Calculated properties

At the LDA level, a (112̄0) surface slab of CrNiTe₂ (about 8 Å thick) shows a net magnetization of 0.68 Bohr magnetons per atom.
According to r2SCAN, a (0001) surface slab of Cu₃Sn (about 8 Å thick) has an average DOS within approximately ±0.2 eV of the Fermi level of 0.269 states/eV per atom.
At the PBEsol level, a neutral C vacancy (next to 3 Si and 1 Ti) in TiSiC2 (space group P63mc) (32-atom cell) shows an average outward movement of the atoms coordinating the defect site of 0.022 Å and a maximum change in position of a host atom of 0.210 Å.
According to r2SCAN+D3(BJ), an atomically thin sheet of hexagonal gallium monotelluride (space group P6₃/mmc, #194) (2 layers) has a calculated bandgap of 1.23 eV. Experimentally, GaTe (P63/mmc) has a smallest direct gap of 1.45 eV (film, optical transmission).
According to PBE, the orthorhombic dicobalt silicide(010) surface (7.4 Å film) has a calculated bandgap of 0.00 eV. Experimentally, bulk Co2Si (Pnma) has a band gap of 0 eV (metallic, no gap).
According to HSE06, the (11-20) surface of YAlN2 (space group R-3m) (4.8 Å film) has an EA of 2.44 eV.
At the LDA level, ordered In₀.₆₂₅Ga₀.₁₂₅Al₀.₂₅N (space group Pm, #6) shows an E_mix (ref. Ga₃AlN₄ and In₃AlN₄, both Pmc21) of 12.42 meV atom⁻¹.
According to r2SCAN, zinc germanium dinitride (ZnGeN₂) (space group R3̄m, #166) has an a-axis length of 2.957 Å and a lattice constant c of 15.09 Å.
According to PBE, Ti₂SiO₆ (space group C2, #5) has a V/N of 18.0 Å^3/atom.
According to TPSS, substitutional S on the C site (S_C) in Si₃C (space group R3̄m, #166) (1 in 8) (remark: doubtful: it includes the strain energy of another functional's geometry) has a substitution energy of -0.47 eV.
According to PBE+D3(BJ), the (110) surface of Ba2S3 (space group I41md) (4.3 Å film) has an E_vac − E_VBM of 4.31 eV.
At the PBE level, a neutral Ti antisite on the Zr site (Ti_Zr) in ZrTiN (space group Pmn2₁, #31) (24-atom cell) shows an average DOS within approximately ±0.4 eV of the Fermi level of 0.560 states/eV per atom.
According to HSEsol, substitutional Ru on the Ir site (Ru_Ir) in skutterudite iridium triantimonide (1 in 8) has a calculated max. energy gap near E_F of 0.343 eV and a maximum local spin moment of 0.028 μ_B.
According to r2SCAN, substitutional Cd on the Cu site (Cd_Cu) in CaCuP (space group P6₃/mmc, #194) (25% Cd) has an a-axis length of 4.061 Å, a lattice constant c of 8.275 Å, an average bond length at the dopant site (3 nearest neighbors) of 2.504 Å and an atomic volume change ΔΩ/Ω_0 of 7.183 %.
At the LDA level, the (001) surface of CdO (space group Fm-3m) (16.3 Å film) shows a γ_surf of 0.82 J/m2. In the lab, CdO (Fm-3m) shows a mean surface energy of 0.5 J/m² (rough surface enthalpy from heat of dissolution of powder, heat of solution calorimetry).
According to r2SCAN, Al3AsSb2 (space group P3m1) has an a-axis length of 4.240 Å and a lattice constant c of 21.00 Å.
At the PBEsol level, K₂H₄O₂BrCl₅ (space group P1, #1) (remark: doubtful) shows a m_h* (harmonic average over directions) of 3.889 m0.
At the PBE level, a (001) surface slab of gadolinium(III) nitride (GdN) (about 12 Å thick, with Y for the outermost Gd) shows a calculated bandgap of 0.00 eV.
According to MS2, an atomically thin sheet of AgCuF₄ (space group P2₁/c, #14) (1 layer) has a calculated direct gap E_g,dir of 0.242 eV.
At the PBEsol level, the ordered Sn₀.₅Ge₀.₅O₂(001) surface (space group P4̄2₁m, #113) (12.2 Å film) shows an EA of 5.81 eV.
At the PBE level, the wurtzite zinc monoxide(101̄0) surface (14.2 Å film) shows an E_vac − E_VBM of 5.82 eV. When the (10-10) surface of ZnO (P63mc) is measured, the ionisation energy is 8 eV ((10-10) face).
At the PBE+D3(BJ) level, substitutional I on the Te site (I_Te) (site 2 of 3) in ordered WSe₁.₂₅Te₀.₇₅ (space group P3m1, #156) (1 in 9) shows a calculated max. energy gap near E_F of 0.492 eV and a calculated energy separation between the highest filled and lowest empty states of 0.000 eV.
According to PBEsol, a neutral O interstitial in fluorite-type PtAl2 (space group Fm-3m) (24-atom cell) has a maximum change in position of a host atom of 0.217 Å.
At the r2SCANh level, zinc-blende Si₀.₅Ge₀.₅ shows a calculated bandgap of 1.24 eV. In experiments on Si0.5Ge0.5 (alloy, amorphous), the optical gap is 1.45 eV (film, hydrogenated a-Si,Ge:H, about 50 at.% Ge, glow discharge, Tauc plot).
At the PBEsol level, the rock-salt scandium(III) nitride(001) surface (space group Fm3̄m, #225) (11.2 Å film) shows an average distance from each atom to its closest neighbor of 2.188 Å, a geometric slab thickness excluding atomic radii of 8.846 Å and a minimum nearest-neighbour distance of 2.166 Å.
According to PBEsol, the (100) surface of LaCo2B2 (space group I4/mmm) (3.6 Å film) has a work function φ of 3.58 eV.
At the PBEsol level, substitutional S on the F site (S_F) in wurtzite lithium fluoride (1 in 18) shows an a-axis length of 3.124 Å, a lattice constant c of 4.954 Å, an average bond length at the dopant site (4 nearest neighbors) of 2.336 Å and an atomic volume change ΔΩ/Ω_0 of 4.915 %.
At the PBEsol level, the GaAl₂N₃(010) surface (space group Imm2, #44) (9.4 Å film) shows an EA of 3.48 eV.
At the optB88-vdW level, substitutional Sb on the Sn site (Sb_Sn) in zinc-blende Sn₀.₅Ge₀.₅ (1 in 16) (remark: doubtful: it includes the strain energy of another functional's geometry) shows a substitution energy of 0.54 eV.
At the r2SCAN+rVV10+SOC level, W₂NbS₄Se₂ (space group Cm, #8) shows an average DOS within approximately ±0.4 eV of the Fermi level of 0.283 states/eV per atom.
According to LDA, a (110) film of FeCo (about 8 Å thick, with Al for the outermost Co) has an average DOS within approximately ±0.2 eV of the Fermi level of 0.946 states/eV per atom, a spin polarisation near the Fermi level of -58.74 % and a maximum local spin moment of 2.659 μ_B.
According to MS2, the (001) surface of tetragonal BaO2 (space group I4/mmm) (13.8 Å film) has an E_vac − E_VBM of 4.56 eV.